DFT results

PBEsol predicts that chalcopyrite CuInTe₂ has a C44 of 28.50 GPa, a Hill-averaged Poisson ratio of 0.319, an aggregate compressional wave velocity VP of 3.591 km/s, an isotropic aggregate VS of 1.851 km/s and a θD from elastic constants of 199.5 K. In experiments on it, the Poisson's ratio is 0.313, the longitudinal speed of sound is 3.516 km/s (polycrystal, 295 K, ultrasonic pulse-echo), the transverse speed of sound is 1.853 km/s (polycrystal, 295 K, ultrasonic pulse-echo) and the Debye temperature is 195 K (chalcopyrite).

r²SCAN gives Zn2HgSSe2 (I-4m2) a theoretical minimum direct band gap of 0.904 eV.

PBE0 gives zinc-blende SiC a theoretical band gap Eg of 2.98 eV. Experiment gives it a band gap of 2.2 eV (3C, 298 K).

PBE gives TiP (P6₃/mmc) a D(E) averaged from about 0.2 eV below to about 0.2 eV above EF of 0.384 states/eV per atom.

PBEsol gives MAX-phase Ti₂CGe ((0001) plane strained biaxially by +3%, remaining dimensions unchanged) a resistivity ρ at 300 K of 20.3 μΩ cm. When unstrained Ti2CGe (211 MAX phase, P63/mmc) is measured, the resistivity is 30 μΩ cm (300 K).

PBE gives ordered Cs₀.₇₅Na₀.₂₅F (Pm3̄m) a θD from elastic constants of 184.1 K.

LDA predicts that ordered Mg₀.₅Zn₀.₅O (P4/mmm) has an average volume per atom of 9.4 Å³/atom.

PBE+SOC predicts that cubic Na₃Sb has an effective mass of electrons of 0.05 m_e.

PBEsol predicts that W₂RuAl₅ (P4/mmm) has a bulk modulus of 176 GPa.

PBEsol gives rock-salt BaO a Hill shear modulus of 37.71 GPa, a Young's modulus (Voigt–Reuss–Hill average) of 97.52 GPa, a C11 of 136.8 GPa, a C12 of 49.37 GPa, a C44 of 34.18 GPa and a highest Γ-point phonon frequency of the simulation cell of 168.2 cm-1. Experimentally, it has a shear modulus of 36.7 GPa (rock salt, 280 K, adiabatic, Hill average of single-crystal constants, ultrasonic pulse), a C11 of 122 GPa (cubic, single crystal, 298 K), a C12 of 50 GPa (experimental value quoted from Madelung's handbook) and a C44 of 34 GPa (single crystal, single-crystal ultrasonics).

PET-OMAD-S (machine-learned potential) gives AlCl₃ (R3̄c) (remark: without LO-TO splitting) a highest optical phonon frequency at Γ of 365 cm-1.

AM05 predicts that CsCl-type CsBr (Pm-3m) has a bulk modulus of 14 GPa. Experimentally, CsBr (Pm-3m) has a bulk modulus of 16 GPa (cubic, 293 K, polycrystalline average calculated from single-crystal elastic data).

PET-OMAD-S (machine-learned potential) gives ordered Mg₀.₇₅Cd₀.₂₅Te (Cm) a bulk modulus of 37 GPa.

r²SCAN predicts that Pd (Fm-3m) has a resistivity ρ at 300 K of 9.6 μΩ cm. In experiments on Pd (Fm-3m), the resistivity is 10.8 μΩ cm (293 K).

PBEsol gives CaF₂ (Fm3̄m) (+1.5% uniaxial deformation along [001], cell otherwise fixed) an E_strain of 1.049 meV atom⁻¹ and an axial stress under uniaxial loading (tensile positive) of 2.415 GPa.

PET-OMAD-S (machine-learned potential) gives HfZr₂NbN₄ (P6̄m2) an enthalpy of formation of -1.78 eV/atom.

PBE gives hexagonal TiB₂ ((0001) plane strained biaxially by +2%, remaining dimensions unchanged) a c-axis resistivity scaling figure of merit (ρ0λ) of 28.80 10⁻¹⁶ Ω m², an E_strain of 14.48 meV atom⁻¹ and a mean biaxial stress (tension positive) of 13.16 GPa.

r²SCAN predicts that ScInN2 (I-42d) has an effective mass of electrons of 0.46 m_e.

PBEsol predicts that fcc Cu ((001) plane strained biaxially by +1.6%, remaining dimensions unchanged) has a phonon-limited basal-plane resistivity at 300 K of 1.831 μΩ cm, a phonon-induced electrical resistivity in the c direction at 300 K of 1.838 μΩ cm, an e-ph coupling constant of 0.127 and an electron MFP at 300 K of 37.47 nm. Experimentally, unstrained Cu (Fm-3m) has a resistivity of 1.673 μΩ cm (bulk) and an electron–phonon coupling constant of 0.13 (average over Fermi surface). Experimentally, unstrained Cu (fcc, Fm-3m) has a resistivity of 1.7 μΩ cm (bulk).

PBEsol gives cubic Rb₃Sb (Fm3̄m) an average volume per atom of 42.0 Å³/atom.

WC predicts that alpha-MgH₂ (P4₂/mnm) has a theoretical band gap Eg of 3.53 eV.

rSCAN gives YTaS₄ (P2/c) a theoretical band gap Eg of 1.24 eV.

PBEsol predicts that wulfenite (PbMoO4) (I41/a) has an average volume per atom of 14.7 Å³/atom. Measurements on it find a volume of 14.88 Å³/atom (diffraction).

GFN1-xTB (tight binding) gives ordered In₀.₅Ga₀.₅N (R3m) (ε_[0001] = +3.6%, uniaxial) an E_strain of 7.163 meV atom⁻¹ and an axial stress under uniaxial loading (tensile positive) of 4.345 GPa.